Crystal  Space group  Case  Functional  Remark  Result  experiment
Ni3Au3InSn  Pmm2  -  AM05  -  DOS near EF (about ±0.2 eV) 0.863 states/eV per atom; spin polarization ratio near the Fermi energy -24.45 %; highest spin magnetic moment among all atomic sites 0.335 μB  -
RhNi2  P-3m1  -  DFT (PBEsol)  -  E_f 0.07 eV atom⁻¹  -
GaSc5N6  P-3m1  -  DFT-LDA  doubtful: the gap is so narrow that the bands may be crossed or inverted  theoretical electronic band gap 0.13 eV  -
SrMn2Nb2O9  Cmc2_1  -  PBE+U  -  highest spin magnetic moment among all atomic sites 3.950 μB  -
Ga5AlP3As3  Pmm2  +1% [001] uniaxial strain  revPBE  -  theoretical electronic band gap 1.36 eV  -
TiSnS4  -  atomically thin sheet, biaxially strained in plane by +3%  DFT-LDA  -  theoretical electronic band gap 0.16 eV  -
YLuO3  P3m1  -  r2SCAN meta-GGA  -  electron band mass 0.81 m₀  -
Fe3CoPtNi  P3m1  -1.5% equibiaxial strain in (0001)  EAM (force field)  -  atomic volume 11.2 Å³/atom  -
TaCrC2  R-3m  -  DFT-LDA  -  DOS near EF (about ±0.2 eV) 0.727 states/eV per atom; mean Fermi speed 2.239 10⁵ m/s; spin polarization ratio near the Fermi energy 43.04 %; highest spin magnetic moment among all atomic sites 0.721 μB  -
CsHgBr3  Pm-3m  0.5 GPa  HSEsol  -  theoretical electronic band gap 0.00 eV  CsHgBr3 (trigonal noncentrosymmetric, P32) at ambient pressure: band gap 3.0 eV (powder, UV-vis diffuse reflectance)
eulytite (Bi4Si3O12)  -  -0.8% [001] uniaxial strain  DFT (PBEsol)  -  mass density 6.840 g cm⁻³; average nearest-neighbor distance 1.756 Å; minimum first-shell distance around Bi 2.188 Å; longest Bi–X distance (X = first-shell neighbor) 2.196 Å; mean transverse normal strain 0.140 %  unstrained Bi4Si3O12 (eulytite, I-43d): density 6.6 g/cm³ (298 K)
rock-salt CsH  -  -  DFT (PBEsol)  -  atomic volume 30.5 Å³/atom  volume 32.40 Å³/atom (diffraction)
Ca2TiCrO6  P4/mmm  12 GPa  DFT (PBE)  -  DOS near EF (about ±0.2 eV) 0.290 states/eV per atom; spin polarization ratio near the Fermi energy 95.11 %; highest spin magnetic moment among all atomic sites 1.769 μB  -
La2YAl3O9  P4/mmm  +1.5% equibiaxial strain in (001)  r2SCAN meta-GGA  -  electron band mass 0.54 m₀  -
MgPbCl2Br2  Cm  lattice fixed to that of MgCdCl2Br2  DFT-LDA  -  theoretical electronic band gap 2.58 eV  -
SnGe2SiO8  Imm2  -  r2SCAN meta-GGA  -  theoretical electronic band gap 2.60 eV  -
AuTlO2  R-3m  -  revPBE+D3(BJ)  -  theoretical electronic band gap 0.00 eV  -
VN  P6_3mc  +1.5% equibiaxial strain in (0001)  PET-MAD-S 1.6 (machine-learned potential)  -  atomic volume 10.8 Å³/atom  unstrained VN (Fm-3m): volume 8.79 Å³/atom (diffraction)
MnFeAl2  P4/mmm  -  DFT (PBE)  -  atomic volume 12.5 Å³/atom  -
α-quartz SiO2  -  +2.25% equibiaxial strain in (0001)  Tersoff (force field)  -  lowest optical-branch frequency at the BZ center (negative for an imaginary mode) 139.8 1/cm  -
Mo2Cr2CN3  P-3m1  -  DFT (PBEsol)  -  mass density 8.065 g cm⁻³; average nearest-neighbor distance 2.071 Å; a 2.793 Å; c lattice constant 21.32 Å  -
RbGaTe2  P6_3/mmc  -  DFT (PBEsol)  -  E_f -0.46 eV atom⁻¹  -
SnGe2  I4/mmm  -  DFT-LDA  -  DOS near EF (about ±0.2 eV) 0.498 states/eV per atom; mean Fermi speed 12.43 10⁵ m/s; relative total energy (P3m1 phase taken as zero) 227.8 meV/atom  -
BaPbS2  R-3m  -  SevenNet-0 (machine-learned potential)  -  C44 28.87 GPa; polycrystalline Poisson's ratio ν (Hill average) 0.302; longitudinal wave speed cL in a polycrystal 3.682 km/s; shear sound speed (polycrystalline) 1.960 km/s; θD^el 209.1 K  -